Calculated properties

1. BeZnS2 (space group P-4m2): PET-OMat-S+D3(BJ) (machine-learned potential) bulk modulus 87 GPa
2. alpha-cristobalite-like carbon dioxide: PBEsol bulk modulus 132 GPa; vs experiment: CO2 (Pa-3): bulk modulus 8 GPa (from measured speeds of sound)
3. MoNiAs (space group No. 189): MACE-MPA-0 (machine-learned potential) bulk modulus 243 GPa
4. BaSr2TiSn2O9 (space group No. 156): SevenNet-l3i5 (machine-learned potential) bulk modulus 149 GPa
5. Zr3TiO (space group No. 221): PET-OMat-S (machine-learned potential) bulk modulus 129 GPa
6. La4PAsSb2 (space group No. 10): HSE06 bulk modulus 64 GPa
7. Sc3SnC (space group Pm-3m): PBEsol bulk modulus 109 GPa
8. CaIn2Ge2 (space group No. 164): PET-OMAD-S (machine-learned potential) bulk modulus 49 GPa
9. Sn4Ge3Pb2Si (space group No. 160): PET-OMAD-S (machine-learned potential) bulk modulus 43 GPa
10. Ba3Lu4O9 (space group No. 155): SevenNet-0 (machine-learned potential) bulk modulus 108 GPa
11. Cs2LiIrCl6 (space group No. 225): r2SCAN bulk modulus 25 GPa
12. Fe8Al (space group No. 139): PET-OMat-S (machine-learned potential) bulk modulus 136 GPa
13. Ga4CO4 (space group No. 36): SevenNet-0+D3(BJ) (machine-learned potential) bulk modulus 110 GPa
14. Ca2LaS3 (space group No. 164): PBEsol bulk modulus 69 GPa
15. In3AlAs3Sb (space group No. 160): PBEsol bulk modulus 54 GPa
16. V2Ru (space group No. 164): PBEsol bulk modulus 258 GPa